Calculated properties

| compound | space group | system | theory | remark | result | observed |
|---|---|---|---|---|---|---|
| δ′-LiAl3 | Pm-3m | - | PBEsol | - | mean atomic volume 16.0 Å3/atom | - |
| NiPdGe₂ | Pmn2₁ | ε_[001] = +0.5%, uniaxial | LDA | - | electronic DOS in a window of about ±0.2 eV centered on the Fermi energy 0.337 states/eV per atom | - |
| Cd₅ZnP₂BiAs | Amm2 | - | PET-MAD-S 1.6 (machine-learned potential) | - | mean atomic volume 25.6 Å3/atom | - |
| Ta2Mo2SeTe7 | Pm | +2.25% biaxial strain in the (001) plane, other dimensions held | r2SCAN+SOC | - | electronic DOS in a window of about ±0.4 eV centered on the Fermi energy 0.448 states/eV per atom | - |
| NbHf₂TiO₈ | Pmmm | (100) plane strained biaxially by +2.4% | PBEsol | - | cell parameter a 3.060 Å; b-axis lattice constant 6.873 Å; cell length c 6.905 Å; volumetric mass density 7.155 g cm⁻³; avg. NN distance rNN 2.049 Å; min. Hf–1NN distance 2.041 Å | - |
| Ga₈ScSr | C2/m | - | optB88-vdW | doubtful: it includes the strain energy of another functional's geometry | ΔHf -0.31 eV/atom | - |
| Au | Fm3̄m | - | PET-OMat-S (machine-learned potential) | - | mean atomic volume 17.9 Å3/atom | volume 16.96 Å³/atom (diffraction) |
| spinel Ni₂MgO₄ | - | - | WC | - | total magnetic moment per atom 0.29 μ_B/atom | - |
| ordered GaAs₀.₅Sb₀.₅ | Pmn2₁ | - | PET-OMat-S (machine-learned potential) | - | ΔHf -0.22 eV/atom | - |
| TaN | I41md | -2% biaxial strain in the (001) plane | PBEsol | - | ΔE vs. the undeformed cell 24.44 meV atom⁻¹; average in-plane normal stress (+ tensile, − compressive) -19.01 GPa | - |
| rocksalt YS | - | - | LDA | - | bulk modulus K 111 GPa | bulk modulus 96.95 GPa |
| AlTi₅SiC₃ | R3m | - | SevenNet-l3i5 (machine-learned potential) | - | bulk modulus K 160 GPa | - |
| SiO₂ | P4₁2₁2 | at 4 GPa | PBEsol | without LO-TO splitting | highest-frequency Γ mode without LO–TO splitting 1139 cm-1 | SiO2 (P41212) at ambient pressure: highest zone-centre phonon 1196 cm⁻¹ (powder, infrared spectroscopy) |
| Ge₉C | Cm | - | PET-MAD-S 1.6 (machine-learned potential) | - | bulk modulus K 75 GPa | - |
| w-BN | P63mc | - | PBE+D3(BJ) | - | calculated band gap 5.18 eV | BN (phase not stated): band gap 6.4 eV (300 K, indirect) |
| CsCl-type ScMg | - | +2% uniaxial deformation along [110], cell otherwise fixed | PET-MAD-S 1.6 (machine-learned potential) | - | frequency of the lowest Γ-point optical mode (negative values denote imaginary frequencies) 259.3 cm-1 | - |
| AgO | P4₂/mmc | - | PET-OMat-S (machine-learned potential) | - | frequency of the lowest Γ-point optical mode (negative values denote imaginary frequencies) 106.7 cm-1 | - |
| PtZnF₆ | R3̄ | - | PET-OMat-S (machine-learned potential) | - | elastic stiffness constant C44 36.22 GPa | - |
| SnSi7 | P-43m | - | HSE06@PBE | - | calculated minimum direct band gap 0.726 eV | - |
| CuH | P6₃mc | (101̄0) plane strained biaxially by -2% | CHGNet 0.3.0 (machine-learned potential) | - | frequency of the lowest Γ-point optical mode (negative values denote imaginary frequencies) 45.41 cm-1 | - |
| ordered ZrSi₀.₅Ge₀.₅ | Pmn2₁ | (001) plane strained biaxially by -1% | LDA | - | mean atomic volume 17.1 Å3/atom | - |
| AlZr₄Ge | P6̄m2 | - | PBEsol | - | electronic DOS in a window of about ±0.2 eV centered on the Fermi energy 0.747 states/eV per atom | - |
| WN | P6₃/mmc | - | PBEsol | - | volumetric mass density 16.37 g cm⁻³; avg. NN distance rNN 2.172 Å; cell parameter a 2.881 Å; cell length c 5.585 Å; shortest interatomic distance involving W 2.172 Å | WN (hexagonal, P-6m2): density 15940 kg/m³, or 15.94 g/cm³ |
| ordered Hf₀.₅Zr₀.₅O₂ | Pc | - | PBE | doubtful | hole effective mass (harmonic mean over directions) 2.619 m_0 | - |